Simulation summary

MgHg2Zn2Te5 (space group C2)
functional: DFT-HSE06
volume: 32 A^3/atom

phenanthrene (C$_{14}$H$_{10}$), at 3 GPa
functional: HSE06+D3
theoretical min. direct gap: 3.399 eV

H$_{6}$Rb$_{2}$Si (space group Fm$\bar{3}$m)
functional: DFT-PBEsol
stiffness matrix element C44: 11.48 GPa
VRH Poisson's ratio: 0.266
longitudinal wave velocity of the polycrystalline aggregate: 3.584 km s⁻¹
S-wave velocity of the polycrystalline material: 2.023 km s⁻¹
Debye temperature from elastic constants: 277.3 K

InSb$_{2}$Se$_{4}$ (space group C2/m), C2/m order with 40% unlike pairs
functional: rev-vdW-DF2
volume: 26 A^3/atom

Ag$_{5}$Al$_{4}$ (space group P$\bar{1}$), -1.5% uniaxial strain along [001]
functional: DFT-r2SCAN
volume: 16 A^3/atom

Co$_{2}$NbRu (space group I4/mmm)
functional: SevenNet-0 (machine-learned potential)
remark: doubtful: it relaxed to a cell whose proportions differ from the given one's by over 8%
arithmetic mean of the Voigt and Reuss shear moduli: 46.55 GPa
Hill Young's modulus E$_{H}$: 130.5 GPa
stiffness matrix element C11: 285.9 GPa
stiffness matrix element C12: 206.8 GPa
stiffness matrix element C13: 197.4 GPa
stiffness matrix element C33: 234.5 GPa

C10H10Cl2CdN6O2 (space group P-1)
functional: r²SCAN+D3(BJ)
remark: doubtful: it includes the strain energy of another functional's geometry
formation energy: -0.3 eV per atom

Mo$_{3}$S$_{2}$Se$_{3}$Te (space group Cm)
functional: GFN1-xTB (tight binding)
remark: doubtful: it relaxed to a cell whose proportions differ from the given one's by over 8%
reciprocal of the direction-averaged inverse hole effective mass: 0.476 m0
arithmetic mean of the Voigt and Reuss shear moduli: 40.96 GPa
Hill Young's modulus E$_{H}$: 99.95 GPa
VRH Poisson's ratio: 0.220

dicesium oxide (space group R$\bar{3}$m), on the lattice of Rb2O
functional: DFT-HSE06
theoretical E$_{gap}$: 2.3 eV
measured: Cs2O (phase not stated): band gap = 2.0 eV (film, n-doped surface layer)

Al$_{4}$NP$_{2}$Sb (space group Amm2), +4.5% shear strain between [010] and [001]
functional: BEEF-vdW
DOS within ~0.2 eV of E$_{F}$: 0.154 states/eV per atom
strain-induced change in total energy: 7.195 meV per atom
shear stress: 2.533 GPa

InAlPSb (space group P3m1)
functional: DFT-r2SCAN
formation energy: -0.3 eV per atom

Ba2FePbO6 (space group Fm-3m), at 3 GPa
functional: DFT-r2SCAN
remark: not the ground state
DOS within ~0.2 eV of E$_{F}$: 0.123 states/eV per atom
DOS spin polarization near E$_{F}$: 74.13 %
largest atomic spin magnetic moment: 3.291 μ_B

EuPtAl2 (space group Cmcm)
functional: HSEsol
volume: 21 A^3/atom

iron monoboride (space group Pnma), spins ferromagnetic
functional: LDA (VWN)
net magnetic moment μ: 0.5 μB per atom
measured: FeB (Pnma): saturation moment per atom = 0.549 μB (powder, magnetometry)

Ge$_{3}$MnSSe$_{3}$ (space group Cm)
functional: PBEsol+U
remark: not the ground state; doubtful: the gap is so narrow that the bands may be inverted
reciprocal of the direction-averaged inverse hole effective mass: 0.119 m0

Mo$_{4}$Nb$_{2}$Ti$_{3}$ (space group P$\bar{3}$m1)
functional: vdW-DF-cx
DOS within ~0.2 eV of E$_{F}$: 1.099 states/eV per atom